compound	space group	case	experiment	method	remark	result
stannite-type copper zinc tin sulfide	-	(100)-plane biaxial strain: +2.4%	-	GGA-PBE	doubtful	mean in-plane normal stress in the tension-positive convention 1.767 GPa
La4Ti3O12	R-3	-	band gap = 3.9 eV (powder, diffuse reflectance)	HSE	-	calculated min. direct gap 4.533 eV
zinc-blende CdS	F-43m	-1% uniaxial strain along [111]	unstrained CdS (cubic, F-43m): density = 4.82 g/cm³; unstrained CdS (β (cubic), F-43m): a = 5.818 Å	GGA-PBE	-	unit-cell parameter a 5.908 angstrom; density 4.654 g/cm3; avg. NN distance r_NN 2.555 angstrom; shortest bond length from S to its first coordination sphere 2.555 angstrom; first-shell S bond distance (max.) 2.559 angstrom; average transverse strain 0.295 %
WTi2ZrN4	P2/m	-	-	SCAN	-	near-Fermi-level density of states (DOS, window half-width ≈ 0.2 eV) 0.395 states/eV per atom
orthorhombic magnesium silicon nitride	Pna21	-	-	PET-OMat-S (machine-learned potential)	-	formation energy -1.2 eV per atom
ordered GaP0.25As0.75	I-42m	under biaxial strain of -4.5% in the (001) plane, other dimensions fixed	-	GFN1-xTB (tight binding)	-	E_strained − E_unstrained 44.54 meV/atom; mean in-plane normal stress in the tension-positive convention -7.611 GPa
HfTa2	Fd-3m	-	-	GGA-PBEsol	-	average volume per atom 19 Å^3/atom
1T-hafnium disulphide	-	-	highest zone-centre phonon = 336 cm⁻¹ (single crystal, Raman scattering)	PBE+D3(BJ)	without LO-TO splitting	highest-frequency Γ mode without LO–TO splitting 333 cm⁻¹
Ru2AsSi	Fm-3m	-	-	r²SCAN	doubtful	near-Fermi-level density of states (DOS, window half-width ≈ 0.2 eV) 0.562 states/eV per atom; mean magnitude of the group velocity on the Fermi surface 5.022 10⁵ m/s
Ru3NiGeSi2	Pnma	-	-	GGA-PBE	-	formation energy -0.4 eV per atom
spinel CuRh2S4	-	-	-	SCAN	doubtful	near-Fermi-level density of states (DOS, window half-width ≈ 0.4 eV) 0.495 states/eV per atom
CaPbSn2Se6	P4/mmm	-	-	PET-OMat-S (machine-learned potential)	-	average volume per atom 30 Å^3/atom
ordered Mg0.5Zn0.5SiO3	R3	-	-	LDA	-	calculated min. direct gap 5.121 eV
Sr3Ir2S7	C2/m	-	-	GGA-PBEsol	-	average volume per atom 21 Å^3/atom
Ti3Ta3Al2C4	P3m1	under biaxial strain of +1% in the (10-10) plane, other dimensions fixed	-	LDA	-	near-Fermi-level density of states (DOS, window half-width ≈ 0.4 eV) 0.330 states/eV per atom
HfSSe	R3m	-2.4% [1-100] uniaxial strain	-	PBE+D3(BJ)	-	E_strained − E_unstrained 4.982 meV/atom; uniaxial normal stress (compression negative) -2.816 GPa
barium calcium tungsten oxide (Ba2CaWO6)	I4/m	under biaxial strain of -4.5% in the (110) plane, other dimensions fixed	-	r²SCAN	doubtful	hole conductivity effective mass (directional harmonic mean) 2.829 m_0
NiCo2S4	Fd-3m	-	-	LDA	doubtful: it includes the strain energy of another functional's geometry	formation energy -0.7 eV per atom
Li3In2	R-3m	-	formation enthalpy = -130.5 kJ/mol (298 K, solution calorimetry in liquid tin)	PET-OMat-S (machine-learned potential)	-	formation energy -0.3 eV per atom
Ti2CN	R-3m	-2.4% [1-100] uniaxial strain	-	PET-OMat-S (machine-learned potential)	-	average volume per atom 10 Å^3/atom
O3-sodium chromium oxide	R-3m	same cell size and shape as NaMoO2	-	GGA-PBEsol	-	avg. NN distance r_NN 2.101 angstrom; average distance from the Cr site to its 6 nearest neighbors 1.986 angstrom
ordered Sn0.2Si0.8C	P3m1	(11-20)-plane biaxial strain: +1.5%	-	GW (G₀W₀@PBE)	-	calculated min. direct gap 2.925 eV
SnSSe	-	two-dimensional structure, in-plane ε_xx = ε_yy = +3%	-	PET-OMat-S (machine-learned potential)	-	E_strained − E_unstrained 16.47 meV/atom; avg. in-plane σ_2D (tension > 0) 1.980 N/m
Ag2Cu3NiSn2	R3m	at a pressure of 1.5 GPa	-	LDA	-	near-Fermi-level density of states (DOS, window half-width ≈ 0.2 eV) 0.345 states/eV per atom